Calculations on Mg3Zn4O7 (R3m) (R3m order with 29% unlike pairs) with MACE-MPA-0 (machine-learned potential) yield an E_form of -2.07 eV atom⁻¹. Calculations on w-BN (under biaxial strain of +3% in the (0001) plane) with HSEsol yield a calculated energy band gap of 6.61 eV. When unstrained BN (phase not stated) is measured, the band gap is 6.4 eV (300 K, indirect). Calculations on cubic PbHfO3 with MACE-MPA-0 (machine-learned potential) yield an isotropic aggregate V_P of 5.360 km s⁻¹, a transverse sound velocity v_t of the polycrystalline aggregate of 2.939 km s⁻¹ and a Debye temperature from elastic constants of 401.2 K. With CHGNet 0.3.0 (machine-learned potential), we obtain for rhombohedral ordered Ga0.5Al0.5P (R3m) (under biaxial strain of -2.4% in the (0001) plane) a cell volume per atom of 20.5 Å^3/atom. With GGA-PBE, we obtain for Hf3Zr6W4Ni (P63/mmc) a net magnetic moment μ of 0.00 Bohr magnetons per atom. Calculations on Ni4GeSi (Pmc21) (-2.4% biaxial strain in the (100) plane) with GGA-PBEsol yield a cell volume per atom of 10.8 Å^3/atom. Calculations on tetragonal ordered Cd0.6Hg0.4Se (I-4m2) with GGA-PBEsol yield a ρ_calc of 6.590 g/cm³, an average nearest-neighbor distance ⟨d_NN⟩ of 2.645 angstrom, a lattice parameter along the a axis of 4.328 angstrom, a unit-cell edge length c of 30.48 angstrom and a mean Se-site bond distance (CN = 4) of 2.647 angstrom. With r²SCAN, we obtain for cubic Ti (Fm-3m) a mean density of states in a window of roughly ±0.2 eV centred on E_F of 1.557 states/eV per atom, a mean carrier speed at the Fermi energy of 3.505 10⁵ m/s, a Voigt–Reuss–Hill shear modulus of 39.94 GPa, a Hill-averaged Young's modulus of 107.1 GPa, a single-crystal elastic constant C11 of 136.9 GPa and a single-crystal elastic constant C12 of 99.16 GPa. Experimentally, Ti (P63/mmc) has a shear modulus of 46 GPa (ultrasonic pulse-echo). Experimentally, Ti (hcp, P63/mmc) has a Young's modulus of 110 GPa. With GGA-PBE, we obtain for γ-WO3 (under biaxial strain of +4.5% in the (001) plane) (remark: doubtful) a CBM effective mass of 0.43 mₑ. Experimentally, unstrained WO3 (P21/c) has an electron mass of 0.9 m_e (298 K, approximate value). With GGA-PBEsol, we obtain for Ti2Ta2NbVC6 (Amm2) (-4.5% uniaxial strain along [001]) a cell volume per atom of 10.0 Å^3/atom. With PET-OMat-S (machine-learned potential), we obtain for cubic MnPtAlSn (F-43m) a lowest zone-center optical phonon frequency (negative if imaginary) of 79.08 cm-1. With HSE06@PBE, we obtain for rhombohedral Ga6P5As (R3) a calculated minimum direct band gap of 1.869 eV. With GGA-PBEsol, we obtain for a sheet of HfNbS4 an average nearest-neighbor distance ⟨d_NN⟩ of 2.478 angstrom, a vertical height h between the lowest and highest atoms of 3.013 angstrom, a lattice parameter along the a axis of 3.441 angstrom, a b lattice parameter of 5.996 angstrom and a mean S-site bond distance (CN = 3) of 2.495 angstrom. With GGA-PBEsol, we obtain for columbite TiO2 (+2% [010] uniaxial strain) a longest center-to-vertex distance in the O coordination polyhedron of 2.107 angstrom and a ⟨ε_⊥⟩ of -0.606 %. With GGA-PBEsol, we obtain for rhombohedral ordered Ge0.75Si0.25 (R3m) (under biaxial strain of -0.75% in the (0001) plane) a cell volume per atom of 21.7 Å^3/atom. With GGA-PBEsol, we obtain for cubic TiSi3Ge4 (P-43m) a calculated energy band gap of 0.21 eV.